{"formula": "Ag2O4PbSi", "sg": "I-4", "case": "P = 8 GPa", "xc": "AM05", "calculated E_g^dir [eV]": 1.606}
{"formula": "Co3MnSc2", "sg": "Cmmm", "xc": "r2SCAN", "net magnetization [Bohr magnetons per atom]": 0.80}
{"formula": "ordered Sr0.8Ca0.2O", "sg": "I4/m", "xc": "MACE-MPA-0 (machine-learned potential)", "formation enthalpy [eV per atom]": -2.89}
{"formula": "B2 AgSc", "sg": "Pm-3m", "case": "-1% biaxial strain parallel to (001)", "xc": "PET-OMat-S (machine-learned potential)", "frequency of the lowest Γ-point optical mode (negative values denote imaginary frequencies) [1/cm]": 159.5}
{"formula": "1T-tantalum disulfide", "sg": "P-3m1", "case": "-0.75% axial strain in the [11-20] direction", "measured": "unstrained TaS2 (Fmm2): volume 35.06 Å³/atom (diffraction)", "xc": "rev-vdW-DF2", "atomic volume [A^3/atom]": 19.0}
{"formula": "Gd2S3-type yttrium oxide", "case": "-0.8% biaxial strain parallel to (001)", "measured": "unstrained Y2O3 (Ia-3): band gap 5.7 eV", "xc": "HSE06", "calculated electronic band gap [eV]": 4.29}
{"formula": "Ni3Se4Tl2", "sg": "Fmmm", "case": "sheared by +3.6% between the [010] and [100] axes", "xc": "HSE12", "calculated E_g^dir [eV]": 1.387}
{"formula": "IrRu6", "sg": "R-3m", "xc": "PBEsol", "average DOS within approximately ±0.2 eV of the Fermi level [states/eV per atom]": 1.006}
{"formula": "zinc diarsenide", "sg": "Pna2_1", "measured": "ZnAs2 (monoclinic, P21/c): hole mass 2.45 m_e", "xc": "PBEsol", "reciprocal of the direction-averaged inverse hole effective mass [m₀]": 0.420}
{"formula": "CaNO2V", "sg": "I4/mcm", "xc": "PET-OMat-S (machine-learned potential)", "isotropic shear modulus μ (Hill approximation) [GPa]": 108.8, "Hill Young's modulus E_H [GPa]": 271.1, "C11 [GPa]": 282.3, "C12 [GPa]": 89.86, "C13 [GPa]": 123.3, "C33 [GPa]": 393.9}
{"formula": "Cs2S4ScY", "sg": "P-3m1", "xc": "DD-PBE0", "calculated E_g^dir [eV]": 3.806}
{"formula": "C16H10HgN4S4", "sg": "C2", "case": "-1.6% biaxial strain in the (001) plane", "xc": "r²SCAN+D3(BJ)", "calculated E_g^dir [eV]": 2.641}
{"formula": "Pb3Se3SnTe", "sg": "Amm2", "case": "-2% biaxial strain parallel to (001)", "xc": "CAM-B3LYP", "remark": "doubtful: the run may have ended in a false, metastable or unconverged electronic or spin state", "calculated electronic band gap [eV]": 0.79}
{"formula": "Mg2C3", "sg": "Pnnm", "case": "at 12 GPa", "xc": "HSE06", "atomic volume [A^3/atom]": 11.3}
{"formula": "Hf3TiSe8", "sg": "R-3m", "xc": "rev-vdW-DF2", "C33 [GPa]": 36.42, "C44 [GPa]": 3.70, "Poisson's ratio (Voigt–Reuss–Hill average)": 0.290}
{"formula": "C10H16N2O3Se4", "sg": "C2/c", "xc": "HSE06+D3(BJ)", "formation enthalpy [eV per atom]": -0.12}